Computed values

Compound; Space group; Functional; Result; experiment
HgLuPt; P6_3/mmc; DFT (r2SCAN); magnetic moment per atom 0.00 μ_B/atom; -
europium carbodiimide (EuCN2); Pnnm; DFT-PBEsol; ΔE(f → empty bands) in the Hubbard-I limit 2.2 eV; -
MnS3; P6_3/mcm; DFT-PBE; "maximum atomic magnetic moment μ_max 1.81 μB; magnetization 0.00 T; absolute spin polarisation at the Fermi level 0.0 %; magnetic energy difference ΔE = E_other − E_FM (lowest-energy other order) -1 meV per magnetic atom"; -
mercury(II) bromide iodide (HgIBr); Pmmn; hybrid DFT (HSE06); calculated E_g (direct) 1.98 eV; HgIBr (alloy, Cmc21): band gap = 2.7 eV (approximate absorption edge from UV-vis diffuse reflectance)
1T-tantalum disulfide; -; r²SCAN+rVV10; E_f -1.19 eV atom⁻¹; TaS2 (phase not stated): formation enthalpy = -354 kJ/mol (298.15 K)
Pb2Sc; Cmcm; DFT (r2SCAN); E_f -0.31 eV atom⁻¹; -
BrClNi; R3m; DFT-PBE; "mass density 3.80 g/cm³; energy above the convex hull of competing phases 10 meV per atom; E_coh 3.05 eV atom⁻¹"; -
ScCuSn; P63mc; DFT-PBE; "mass density 6.48 g/cm³; energy above the convex hull of competing phases -105 meV per atom; E_coh 4.15 eV atom⁻¹; density of states at the Fermi energy 0.18 per eV per atom"; -
AcBiTe; Pnma; DFT (r2SCAN); E_f -1.44 eV atom⁻¹; -
FeAlO2(OH)2; Pm; r²SCAN+rVV10; E_f -1.98 eV atom⁻¹; -
CoO6RhSr2; C2/m; r²SCAN+U; "mass density 6.03 g/cm³; energy above the convex hull of competing phases -17 meV per atom; density of states at the Fermi energy 0.23 per eV per atom"; -
Bi3K3Se8Sr2; R-3m; hybrid DFT (HSE06); calculated E_g (direct) 2.39 eV; -